DFT results

According to PBE+D3(BJ), TaMoAs2Cl2 (space group P-6m2) (on the lattice of TaMoP2Cl2) has a calculated bandgap of 0.0 eV.

At the HSE06@PBE level, ordered MgSn0.5Ge0.5O3 (space group R3, No. 146) shows a calculated bandgap of 3.8 eV.

According to r2SCAN0, ordered MnPS1.5Se1.5 (space group R3, No. 146) (+3% equibiaxial strain in (0001)) has a calculated bandgap of 3.3 eV.

At the DFT-r2SCAN level, ordered Nb0.5Ta0.5P (space group P-6m2, No. 187) (under uniaxial strain of -3% in the [1-100] direction) shows a calculated bandgap of 0.0 eV.

According to B3LYP, PbGeSeTe (space group R3m) has a calculated bandgap of 1.3 eV.

According to optB88-vdW, BaPbHfZrO6 (space group Pmmm, No. 47) has a calculated bandgap of 3.4 eV.

According to PBE+D3(BJ), ordered Ta0.25Nb0.75SSe (space group P3m1, No. 156) (+1.2% equibiaxial strain in (0001)) has a calculated bandgap of 0.0 eV.

As measured, unstrained BiB3O6 (C2) has a band gap of 4.55 eV (single crystal). At the DFT-HSE06 level, α-bismuth triborate (+2.25% equibiaxial strain in (100)) shows a calculated bandgap of 5.3 eV.

According to DFT (LDA), BiGaAsSb (space group R3m) has a calculated bandgap of 0.0 eV.

At the DFT-HSE06 level, SnGeBi2Te5 (space group R3m, No. 160) (-0.5% equibiaxial strain in (0001)) (remark: doubtful: the gap is so narrow that the bands may be crossed or inverted) shows a calculated bandgap of 0.1 eV.

At the LDA (VWN) level, spinel magnesium gallate (space group Fd-3m, No. 227) (external pressure of 1.5 GPa) shows a calculated bandgap of 3.3 eV.

At the DFT-r2SCAN level, ordered W0.5Mo0.5O3 (space group P21, No. 4) (under uniaxial strain of +0.75% in the [100] direction) (remark: doubtful: the cells may differ in a second way, such as a distortion that only some of them made, so their differences needn't come from the stated change) shows a calculated bandgap of 1.7 eV.

According to PBE0@PBE, Li4SnCO6 (space group C2, No. 5) (external pressure of 16 GPa) has a calculated bandgap of 6.5 eV.

Measurements on unstrained ZnS (sphalerite, F-43m) find a band gap of 3.6 eV (at Γ). At the DFT-PBE level, 10H-zinc sulfide (+1.6% equibiaxial strain in (0001)) shows a calculated bandgap of 1.9 eV.

According to GW (G₀W₀@PBE), WMoS2Te2 (space group P3m1) has a calculated bandgap of 0.7 eV.

Experimentally, GaAlO3 (alloy, R-3c) has a band gap of 6.45 eV (film, XPS energy-loss onset). At the DFT-PBE level, GaAlO3 (space group R-3, No. 148) shows a calculated bandgap of 4.1 eV.

At the GW (G₀W₀@PBE) level, La2SSe2 (space group P-6m2) (-1.5% biaxial strain in the (10-10) plane) shows a calculated bandgap of 2.0 eV.

Experiment gives ZnO (F-43m) a band gap of 3.27 eV (zinc blende). According to PBE0, zinc oxide (space group F-43m, No. 216) has a calculated bandgap of 3.1 eV.

According to DFT-r2SCAN, PbSrFeBiO6 (space group F-43m) (remark: not the ground state) has a calculated bandgap of 0.0 eV.

According to DFT (LDA), BaMnGe (space group P4/nmm, No. 129) has a calculated bandgap of 0.0 eV.

At the DFT-HSE06 level, cubic CsPbF3 (space group Pm-3m) shows a calculated bandgap of 3.7 eV.

Experiment gives SiC (P63mc) a band gap of 3.0 eV (6H, indirect). At the GW (G₀W₀@PBE) level, 6H-SiC (space group P63mc) (started as P63mc (form 2)) shows a calculated bandgap of 2.9 eV.

According to HSE06@PBE, Te2Se7 (space group P1, No. 1) has a calculated bandgap of 0.7 eV.

According to HSE03, ordered AlP0.5As0.5 (space group P3m1, No. 156) has a calculated bandgap of 2.0 eV.

According to HSE06@PBE, ordered WSe0.75Te1.25 (space group P3m1, No. 156) (+1.6% equibiaxial strain in (0001), other strain components zero) has a calculated bandgap of 1.0 eV.

According to DFT-PBEsol, ordered PtPdGe0.5Si1.5 (space group Pm, No. 6) (+4.5% [100]/[010] shear strain) has a calculated bandgap of 0.0 eV.

At the r2SCAN+rVV10 level, InGaAlP3 (space group P3m1, No. 156) (under uniaxial strain of -2.25% in the [1-100] direction) shows a calculated bandgap of 1.3 eV.

At the HSE06@PBE level, NaLiO (space group F-43m) shows a calculated bandgap of 4.5 eV.

According to DFT-PBEsol, ordered CdSe0.5Te0.5 (space group P3m1, No. 156) (+1.6% equibiaxial strain in (0001)) has a calculated bandgap of 0.2 eV.

At the PBE+D3(BJ) level, ordered Hg0.5Cd0.5Se0.5Te0.5 (space group Pmm2, No. 25) (keeping the HgZnSeTe lattice) shows a calculated bandgap of 0.0 eV.

At the DFT-PBEsol level, Fe4PtNi5 (space group P2/m, No. 10) (-4.5% equibiaxial strain in (100)) shows a calculated bandgap of 0.0 eV.

According to HSEsol, Rb2NiTe2 (space group Immm) (+4.5% shear strain between [100] and [010]) has a calculated bandgap of 1.3 eV.